| formula | space group | case | experiment | functional | remark | cell volume per atom [Å^3/atom] |
|---|---|---|---|---|---|---|
| trigonal BaRuFeSe₆ | P312 | - | - | r2SCAN | doubtful: it relaxed to a cell whose proportions differ from the given one's by over 8% | 27 |
| orthorhombic Zn₄GaSi | Pmmm | - | - | r2SCAN+SOC | - | 15 |
| V4MoC4 | I4/m | - | - | PBEsol | - | 10 |
| rocksalt PbSe | Fm-3m | -2.4% biaxial strain in the (110) plane | unstrained PbSe (Fm-3m): volume 28.71 Å³/atom (diffraction) | vdW-DF2 | - | 32 |
| tetragonal MgCd₄Se₂Te₃ | I-4m2 | - | - | PBEsol | - | 31 |
| monoclinic Ag₂N₂C₂SO | Pm | - | - | r2SCAN+D3(BJ) | - | 16 |
| orthorhombic Li₆TePo₂ | Immm | - | - | PET-MAD-S 1.6 (machine-learned potential) | - | 24 |
| triclinic AsOF | P-1 | at 4 GPa | - | r2SCAN+D3(BJ) | - | 13 |
| AgH | P63/mmc | - | - | vdW-DF3-opt1 | - | 10 |
| tetragonal Ba₄Ge₃O₁₀ | I4/mmm | +0.75% uniaxial strain along [110] | - | HSE06 | - | 13 |
| tetragonal Sr₂HfS₄ | I4/mmm | - | - | LDA | - | 25 |
| rhombohedral ordered CdSe₀.₂Te₀.₈ | R3m | - | - | Stillinger-Weber (force field) | - | 33 |
| monoclinic InAl₃N₂Sb₂ | Cm | - | - | HSEsol | - | 20 |
| TaW | Cmm2 | - | - | PBEsol | - | 17 |
| tetragonal AlPO₄ | I-4 | - | volume 12.94 Å³/atom (diffraction) | r2SCAN | - | 15 |
| MgTlO6I | P312 | at 8 GPa | - | PBEsol | - | 12 |
| tetragonal CoPt₂Pd₂ | I4mm | - | - | SevenNet-l3i5 (machine-learned potential) | - | 15 |
| tetragonal Sr₄SbPBr₂ | I-4m2 | at 2 GPa | - | PBEsol | - | 31 |
| rhombohedral ZnSe | R3m | - | ZnSe (F-43m): volume 22.76 Å³/atom (diffraction) | Stillinger-Weber (force field) | - | 23 |
| Cr2SnGe3 | Amm2 | - | - | r2SCAN | - | 15 |
| tetragonal BaIn₂AgZn | I4mm | - | - | SevenNet-l3i5 (machine-learned potential) | - | 27 |
| triclinic NaAuHPS₄ | P1 | - | - | SevenNet-l3i5 (machine-learned potential) | - | 25 |
| hexagonal ZrNbGaC | P6₃mc | - | - | r2SCAN | - | 16 |
| In4Ni4BiSb3 | P-43m | - | - | SOGGA | - | 20 |
| rhombohedral LaSc₂Ga₂N₅ | R-3m | - | - | PBEsol | - | 12 |
| monoclinic AuGeAs₂ | C2/m | at 20 GPa | - | HISS+SOC | - | 17 |
| trigonal ordered GaTe₀.₁₂₅Se₀.₈₇₅ | P3m1 | - | - | rVV10 | - | 26 |
| triclinic Ba₄SiGe₃O₁₂ | P1 | - | - | PBEsol | - | 17 |
| orthorhombic ordered Ta₂.₅Nb₁.₅Pt | Amm2 | - | - | r2SCAN+D3(BJ)+SOC | - | 17 |
| tetragonal WS₃ | P4/ncc | - | - | HSE06 | doubtful: it relaxed to a cell whose proportions differ from the given one's by over 8% | 27 |
| CdHg2Zn2Se5 | I-4m2 | -2% biaxial strain in the (001) plane | - | vdW-DF-cx | - | 26 |
| trigonal RbKTeSe | P3m1 | - | - | SOGGA11 | - | 53 |